DFT-LDA gives monoclinic ordered GeS0.5Se0.5 in No. 11 (remark: without LO-TO splitting) a highest-frequency Γ mode without LO–TO splitting of 298 cm⁻¹.
DFT-LDA gives the (11-20) surface of SnGeSSe in R3m (6.0 Å film) an electron affinity (EA) of 4.29 eV.
DFT (PBEsol) predicts that a film, in (100) orientation, of LaZnSbO (approximately 8 Å thick, indexed in the ordered unit cell, with P on the outermost Sb sites) has an average nearest-neighbor distance of 2.360 Å, a thickness between the outermost atoms of 5.903 Å and a nearest-neighbour distance from a substitution site to the rest of the slab of 2.371 Å.
When bulk SiO2 (P42/mnm) is measured, the optical gap is 8.75 eV (single crystal, 290 K, optical absorption threshold). HSE06@PBE predicts that the (0001) α-quartz silicon(IV) oxide surface in No. 154 (10.9 Å slab) has a theoretical lowest direct band-gap energy E_dir of 5.744 eV.
hybrid DFT (HSE06) predicts that the (100) surface of GaAl4P5 in I-4m2 (3.9 Å film) has a theoretical lowest direct band-gap energy E_dir of 3.169 eV.
DFT (PBEsol) gives Mn substituting for Cr in MgCr2O4 in Fd-3m (12.5% Mn) (remark: not the ground state) a total magnetic moment per cell of 25 μB and a maximum site-projected spin moment of 3.700 μB.
DFT (PBEsol) gives a neutral H interstitial defect (H_i) in trigonal germanium in No. 164 (36-atom simulation cell, with respect to the elemental phases) (remark: doubtful) a formation energy E_f of 1.23 eV.
DFT (r2SCAN) gives Ga on the Al site (GaAl) (next to 8 Al, 2 Ti and 2 W) in monoclinic TiWAl6 in No. 12 (substitution level 1/18) a density of states within about 0.4 eV of the Fermi energy of 0.237 states/eV per atom.
HSE06@PBE gives M-type LuTaO4 in C2/c a theoretical band-gap energy of 5.96 eV.
HSE06@PBE predicts that the (11-20) surface of Mg3P2 in P-3m1 (10.3 Å film) has an IP of 4.77 eV.
PET-MAD-S 1.6 (machine-learned potential) gives tetragonal KNa3In2Al2 in No. 115 a V/N of 24.3 Å3/atom.
hybrid DFT (HSE06) gives a neutral S interstitial in Mo2SSe3 in P3m1 (24-atom cell) a theoretical width of the largest electronic gap close to E_F of 0.731 eV and a theoretical energy gap between occupied and unoccupied states of 0.731 eV.
DFT (PBEsol) predicts that a film, in (001) orientation, of Mo2Fe (parent-cubic {110} orientation, with a thickness of about 13 Å) has a magnetic moment of 0.72 μ_B/atom.
r2SCAN+D3(BJ) gives a neutral Ga vacancy in In3GaTe2Se2 in P3m1 (32-atom cell) a maximum site-projected spin moment of 0.071 μB.
RPBE predicts that a film, in (001) orientation, of AuGa (approx. thickness 13 Å, Sn instead of the outermost Ga) has a density of states within about 0.2 eV of the Fermi energy of 0.432 states/eV per atom.
optB88-vdW gives monoclinic Hf2ZrS2Se4 in No. 8 (remark: doubtful) an effective mass of electrons of 0.53 m₀.
rVV10 gives a sheet of Ga4Se3S in Cm (4 layers) a hole effective mass m_h* harmonically averaged over directions of 2.014 m₀.
rVV10 gives an ultrathin sheet of hexagonal hafnium(IV) sulfide in No. 194 (2 ML) an IP of 6.74 eV.
DFT (PBE) gives the neutral C self-interstitial (C_i) in 4H-carborundum in No. 186 (72-atom simulation cell) a total magnetic moment per cell of 2 μB and a maximum site-projected spin moment of 0.217 μB.
SCAN predicts that a neutral Ge-site vacancy (VGe) (site 4 of 5) in trigonal Ge5Sn in No. 156 (24-atom cell, Sn-rich growth conditions) (remark: doubtful: it includes the strain energy of another functional's geometry) has a formation energy E_f of 2.67 eV.
DFT-LDA predicts that the (110) surface of zinc-blende AlP in F-43m (9.6 Å film) has an electron affinity (EA) of 4.94 eV.
r2SCAN+D3(BJ)-ATM gives Al on the Si site (AlSi) (site 2 of 3) in trigonal WSiC2 in No. 156 (substitution level 1/12) a density of states within about 0.4 eV of the Fermi energy of 0.321 states/eV per atom.
DFT (PBEsol) predicts that In substituting for Ge (site 2 of 2) in Ge3SiO8 in C2 (1 in 6) has a total magnetic moment per cell of 1 μB and a maximum site-projected spin moment of 0.167 μB.
PET-OMAD-S (machine-learned potential) predicts that neutral Ti on the Ta site (TiTa) in orthorhombic TiTaAl6 in No. 65 (32-atom simulation cell, with respect to the elemental phases) has a formation energy E_f of -0.36 eV.